Computed values

When Al₄GaN₈Sc₃ (No. 8) (+2% (010) biaxial strain, out-of-plane dimension fixed) is calculated with r²SCAN+rVV10, the calculated bandgap energy is 3.4 eV.
We ran r2SCAN on TiP-type AsHf (No. 194) ((0001)-plane biaxial strain: +2%) and found that its N(E) within ~0.2 eV of E_F is 0.312 states/eV per atom, its strain energy is 9.085 meV per atom and its avg. in-plane stress (+ = tension) is 3.632 GPa.
When AlCo₄GaTi₂ (No. 123) is calculated with r2SCAN, the optical reflectivity at a wavelength of 589 nm is 52.20 % and the 193 nm refractive index is 1.504.
When Al₂GaGeRhSc₃Sn (No. 46) is calculated with r2SCAN, the unit cell dimension a is 8.244 Å, the b-axis lattice constant is 11.75 Å, the c is 6.804 Å, the density ρ is 5.570 g/cm3 and the average nearest-neighbor distance is 2.660 Å.
When Li2MgCl4 (Cmmm) is calculated with LAK, the volume is 19 Å³ per atom.
We ran HSE06 on As₃In₅S₃ (No. 25) ((010)-plane biaxial strain: +1.2%) and found that its volume is 29 Å³ per atom.
When Ag₂CaS₂ (No. 141) is calculated with HSE06, the calculated lowest direct bandgap is 2.808 eV.
When NiTi₈Zn₃ (No. 123) is calculated with r²SCAN+rVV10, the formation energy per atom is -0.2 eV atom⁻¹.
When FeNi₄Pt₄ (No. 139) is calculated with r2SCAN (remark: doubtful: it includes the strain energy of another functional's geometry), the formation energy per atom is -0.2 eV atom⁻¹.
We ran PBEsol on Al₄Co₃Pt (No. 229) and found that its formation energy per atom is -0.7 eV atom⁻¹.
We ran r2SCAN on Ag₂Cu₂InMgSc₂ (No. 115) (fixed Sc₂Ag₂Cu₂InGa cell) and found that its elastic stiffness c33 is 138.6 GPa, its elastic stiffness c44 is 67.07 GPa, its Hill-averaged Poisson ratio is 0.330, its polycrystalline longitudinal sound velocity is 4.876 km/s, its transverse elastic wave velocity in the polycrystal is 2.455 km/s and its Debye temperature from elastic constants is 319.5 K.
We ran PBEsol on Zr2NiSi (Pmma) and found that its N(E) within ~0.4 eV of E_F is 0.823 states/eV per atom.
When FePdNi4 (C2/m) is calculated with MACE-MPA-0 (machine-learned potential), the G_VRH is 85.32 GPa, the Hill-averaged Young's modulus is 222.8 GPa, the Hill-averaged Poisson ratio is 0.306, the polycrystalline longitudinal sound velocity is 5.752 km/s, the transverse elastic wave velocity in the polycrystal is 3.043 km/s and the Debye temperature from elastic constants is 443.2 K.
We ran r2SCAN on Ag₂IrMn₃ (No. 6) and found that its N(E) within ~0.2 eV of E_F is 0.512 states/eV per atom, its spin polarization near the Fermi level is -26.91 % and its largest local magnetic moment (spin contribution) is 4.232 μB.
When Al₂GeLaZn (No. 107) is calculated with vdW-DF-C09, the calculated bandgap energy is 0.0 eV.
When AsCaO₈PSr₂ (No. 160) is calculated with mBEEF, the 50th-percentile optical transition energy is 11.71 eV.
When Pt₂S₂Se₄V (No. 164) (moments aligned ferromagnetically) is calculated with r2SCAN, the N(E) within ~0.4 eV of E_F is 0.427 states/eV per atom, the spin polarization near the Fermi level is 63.12 % and the largest local magnetic moment (spin contribution) is 1.619 μB.
We ran LDA (VWN) on MoNbPt₆ (No. 123) (-1.5% (001) biaxial strain, out-of-plane dimension fixed) and found that its total magnetic moment per atom is 0.0 μB per atom.
We ran LDA on PtTe₂ (No. 186) (remark: doubtful: it includes the strain energy of another functional's geometry) and found that its formation energy per atom is -0.4 eV atom⁻¹. As measured, PtTe2 (P-3m1) has a formation enthalpy of -81 kJ/mol (powder, 298.15 K, calorimetry).
We ran r2SCAN on Fe2Co (I4/mmm) and found that its incompressibility is 195 GPa.
We ran LDA on Y5O (R-3m) and found that its N(E) within ~0.2 eV of E_F is 0.964 states/eV per atom.
We ran HSE06 on CoFeSi (No. 62) (at 7.5 GPa) and found that its calculated bandgap energy is 0.0 eV.
We ran r2SCAN on Al₂AsGaN₂ (No. 156) (+1.5% (101̄0) biaxial strain, out-of-plane dimension fixed) and found that its N(E) within ~0.4 eV of E_F is 0.113 states/eV per atom, its strain energy is 5.625 meV per atom and its avg. in-plane stress (+ = tension) is 4.364 GPa.
When F₆PbSr (No. 148) is calculated with PBEsol, the volume is 14 Å³ per atom. Measurements on F6PbSr (P42/mmc) find a volume of 15.20 Å³/atom (diffraction).